First-principles data

MoNbTe4 [P-6m2]
functional: rVV10
computed band gap: 0.0 eV

InGaSb2 [P3m1]
functional: DFT-r2SCAN
formation energy: -0.2 eV per atom

hexagonal zinc telluride [P63mc]
functional: DFT-PBEsol
volume: 28 Å³ per atom
experimental value: volume 27.59 Å³/atom (diffraction)

Ta2Nb2TiMoN6 [P-6]
functional: TPSS
density of states within about 0.4 eV of the Fermi level: 0.144 states/eV per atom

Ta8N5 [Cmmm]
functional: DFT-PBE
formation energy: -0.9 eV per atom

Na4SSe [P4/mmm], +2% biaxial strain in the (001) plane, other dimensions held
functional: DFT-PBEsol
computed smallest direct gap: 2.066 eV

ReNiAs [F-43m], on the lattice of ReNiSb
functional: DFT-PBE
density of states within about 0.2 eV of the Fermi level: 1.408 states/eV per atom
mean Fermi velocity: 2.176 10⁵ m/s
spin polarisation near the Fermi level: -29.13 %
largest spin moment on one atom: 1.359 μB

Pd2SnGe [Pmn21]
functional: DFT-r2SCAN
density of states within about 0.2 eV of the Fermi level: 0.234 states/eV per atom

Si3Ge2Sn [P3m1], +0.5% biaxial strain in the (0001) plane
functional: WC
remark: doubtful: the gap is so narrow that the bands may be crossed or inverted
computed band gap: 0.1 eV

MoReS4, two-dimensional crystal, -1.5% biaxial strain in its plane
functional: DFT-PBEsol
work function: 4.5 eV

Sb4S3Te3 [C2/m], +1% biaxial strain in the (001) plane
functional: PBE+D3(BJ)
volume: 29 Å³ per atom

LaYAl2O6 [P4/mmm]
functional: revPBE
computed smallest direct gap: 3.363 eV

MnFe2PtCo8 [Pmm2]
functional: DFT-r2SCAN
remark: doubtful: it includes the strain energy of another functional's geometry
formation energy: 0.0 eV per atom

TiSnS4, sheet, +1% biaxial strain in its plane
functional: DFT-PBE
ionization potential: 6.5 eV

LaGaO3 [Pm-3m], at 4 GPa
functional: DFT-PBEsol
lattice constant a: 3.843 Å
density: 7.510 g/cm³
mean distance to the nearest neighbour: 2.081 Å
shortest distance from Ga to its first shell of neighbours: 1.921 Å
longest distance from Ga to its first shell of neighbours: 1.921 Å
change in volume: -1.926 %
experimental value: LaGaO3 (perovskite, Pnma) at ambient pressure: density 7.208 g/cm³ (from unit-cell volume)

Ga7AlP8 [P3m1]
functional: GFN1-xTB (tight binding)
volume: 22 Å³ per atom